Calculated properties

Compound	Symmetry	lab value	Method	Remark	Result
CrTa2Se6	C2/m	-	r2SCAN+rVV10	-	V$_{zz}$ at the Cr nucleus 2.37 ×10²¹ V/m²; EFG asymmetry parameter η at the Cr site 0.99; magnitude of C$_{Q}$(Cr) 8.58 MHz; highest Cr NQR frequency 4.94 MHz; V$_{zz}$ at the Ta nucleus -15.7 ×10²¹ V/m²; EFG asymmetry parameter η at the Ta site 0.05
Rb2KNbOF5	I4mm	-	r2SCAN meta-GGA	-	magnitude of C$_{Q}$(K) 0.675 MHz; highest K NQR frequency 0.337 MHz; V$_{zz}$ at the Nb nucleus -0.48 ×10²¹ V/m²; EFG asymmetry parameter η at the Nb site 0.00; magnitude of C$_{Q}$(Nb) 3.75 MHz; highest Nb NQR frequency 0.625 MHz
NbSiTi$_{2}$	P4/mmm	-	r2SCAN meta-GGA	-	bare plasma frequency ω$_{pl}$ 4.30 eV; rms Fermi velocity ⟨v_F²⟩^(1/2) 4.07 ×10⁵ m/s; ρλ 11.4 ×10⁻¹⁶ Ω m²; ħω_p,min 4.12 eV; Drude plasma energy (maximum over directions) 4.63 eV; resistivity scaling figure of merit ρλ for the best axis 10.0 ×10⁻¹⁶ Ω m²
Ca2FeMoO6	C2/m	Ca2FeMoO6 (monoclinic double perovskite, P21/c): saturation moment per atom 0.37 μB (ceramic, SQUID magnetometry)	r2SCAN+U	-	magnetic moment 0.0 μB per atom
Cl$_{6}$Cs$_{2}$KSm	Fm$\bar{3}$m	-	r2SCAN+rVV10	-	DOS effective mass m$_{d}$* of the conduction band 3.8 m_e; conduction-band effective DOS at 300 K 1.9e+20 per cm³; splitting between the lowest and second-lowest conduction bands 0.00 eV; hole mass 3.1 m_e; DOS effective mass m*$_{DOS}$ (holes) 11 m_e; N$_{V}$ (300 K) 8.8e+20 per cm³
AgSe$_{8}$Ti$_{4}$	R$\bar{3}$m	-	HSE06 hybrid DFT	-	max. abs. magnetic moment per Ti atom (within atomic spheres) 0.28 μB
ErLi$_{3}$Pm$_{2}$Se$_{6}$	C2/m	-	r2SCAN shifted to the HSE06 gap	4f levels left out	calculated optical absorption onset relative to E$_{g}$ 1.06 eV; direct absorption onset at α = 10 μm⁻¹ 3.37 eV; α at 589 nm (direct transitions only) 0.00 per μm; ideal solar cell efficiency η (thickness L = 0.5 μm, direct absorption) 1.8 %
Ge$_{4}$Ni$_{3}$PdSr$_{2}$	P$\bar{4}$m2	-	r2SCAN meta-GGA	-	ρλ along the worst axis 33.9 ×10⁻¹⁶ Ω m²
Mg3In7	C2/m	-	r2SCAN meta-GGA	-	elastic stiffness constant C$_{11}$ 56.8 GPa; elastic stiffness constant C$_{12}$ 38.0 GPa; elastic stiffness constant C$_{13}$ 39.8 GPa; elastic stiffness constant C$_{22}$ 59.3 GPa; elastic stiffness constant C$_{23}$ 38.5 GPa; elastic stiffness constant C$_{33}$ 61.2 GPa
MnNb4O12	P1	-	HSE06 hybrid DFT	-	max. abs. magnetic moment per Mn atom (within atomic spheres) 2.57 μB
Ti2Mn2Rh2GaAl	P-4m2	-	r2SCAN meta-GGA	-	magnetic moment 0.0 μB per atom
Cs3OsO5	Cmcm	-	r2SCAN meta-GGA	-	hole effective mass along a 12 m_e; b-axis hole effective mass 14 m_e
Cl$_{8}$Na$_{2}$Sn$_{3}$	C2/m	-	HSE06 hybrid DFT	-	calculated smallest direct gap 3.57 eV; calculated band gap in the presence of spin-orbit coupling 3.52 eV; calculated SOC-corrected minimum direct gap 3.52 eV
Au$_{2}$Ga$_{4}$Sc$_{3}$	C2/m	-	r2SCAN meta-GGA	-	DOS at E$_{F}$ 0.43 per eV per atom
Au$_{6}$Ba$_{2}$PdSi	R$\bar{3}$m	-	r2SCAN meta-GGA	-	DOS at E$_{F}$ with SOC 0.37 per eV per atom
triclinic PbCeCu$_{2}$Cl$_{8}$	P$\bar{1}$, triclinic	-	r2SCAN+rVV10	-	on-site magnetic moment m_Ce 0.71 μB; on-site magnetic moment m_Cu -0.25 μB
AuMg$_{4}$Zn	I422	-	r2SCAN meta-GGA	-	bare plasma frequency ω$_{pl}$ 6.70 eV; rms Fermi velocity ⟨v_F²⟩^(1/2) 10.7 ×10⁵ m/s; ρλ 12.3 ×10⁻¹⁶ Ω m²; ħω_p,min 6.70 eV; Drude plasma energy (maximum over directions) 6.71 eV; resistivity scaling figure of merit ρλ for the best axis 12.2 ×10⁻¹⁶ Ω m²
eriochalcite (CuCl$_{2}$·2H$_{2}$O)	-	-	HSE06 hybrid DFT	-	calculated smallest direct gap 3.66 eV
Ga$_{6}$PtRu$_{5}$	Immm	-	r2SCAN meta-GGA	-	DOS at E$_{F}$ 0.50 per eV per atom
Ge$_{2}$Pd$_{5}$	C2/c	-	r2SCAN meta-GGA	-	mean atomic volume 15 Å3/atom
IrRh$_{2}$Sc$_{4}$	R$\bar{3}$m	-	r2SCAN meta-GGA	-	E$_{f}$ -0.9 eV atom⁻¹
α-MnAs	P63/mmc	-	r2SCAN meta-GGA	-	manganese 3d density of states at the Fermi energy per eV per manganese atom 0.42; arsenic 4s density of states at the Fermi energy per eV per arsenic atom 0.022; arsenic 4p density of states at the Fermi energy per eV per arsenic atom 0.30
Fe$_{2}$Zn$_{3}$Zr$_{3}$	P$\bar{6}$2m	-	r2SCAN meta-GGA	-	real part of the relative permittivity at 633 nm -4.3; ε″(633 nm) 21
HfZrTiNi2Pd2As4	Pm	-	r2SCAN meta-GGA	-	ρλ along the worst axis 160 ×10⁻¹⁶ Ω m²
La$_{3}$NiSn	P6$_{3}$/mmc	-	r2SCAN meta-GGA	-	E$_{f}$ -0.5 eV atom⁻¹
SrZn$_{3}$	Pnma	-	r2SCAN meta-GGA	-	E$_{f}$ -0.2 eV atom⁻¹
BiMnFeCmO$_{6}$	P2$_{1}$	-	r2SCAN+U	-	2p orbital population per O atom (occupied states) 5.0; VBM-referenced center of mass of the occupied O 2p partial DOS -3.91 eV
CaSc2HfS6	R3	-	r2SCAN meta-GGA	-	bulk/shear modulus ratio 2.35; longitudinal speed of sound 5.77 km s⁻¹; sound velocity v$_{T}$ (shear mode) 3.00 km s⁻¹; mean acoustic wave velocity 3.36 km s⁻¹; Debye characteristic temperature 356 K; theoretical minimum κ$_{L}$ 0.83 W/mK
O$_{7}$SbSc$_{3}$	C222$_{1}$	-	r2SCAN meta-GGA	-	3d orbital population per Sc atom (occupied states) 1.1; VBM-referenced center of mass of the occupied Sc 3d partial DOS -2.58 eV; 5s orbital population per Sb atom (occupied states) 0.6; VBM-referenced center of mass of the occupied Sb 5s partial DOS -8.24 eV; 5p orbital population per Sb atom (occupied states) 1.0; VBM-referenced center of mass of the occupied Sb 5p partial DOS -5.09 eV
La$_{6}$P$_{2}$SeTe$_{3}$	C2/m	-	r2SCAN+rVV10	-	imaginary part of the interband dielectric function at 0.5 eV 41; imaginary part of the interband dielectric function at 0.75 eV 16; imaginary part of the interband dielectric function at 1 eV 13; imaginary part of the interband dielectric function at 1.25 eV 4.9; imaginary part of the interband dielectric function at 1.5 eV 2.6; imaginary part of the interband dielectric function at 2 eV 1.7
MoNa$_{2}$O$_{4}$Sc	P2/m	-	HSE06 hybrid DFT	-	calculated smallest direct gap 3.36 eV
BaMg$_{4}$Zn$_{9}$	I4/mcm	-	r2SCAN meta-GGA	-	mean atomic volume 18 Å3/atom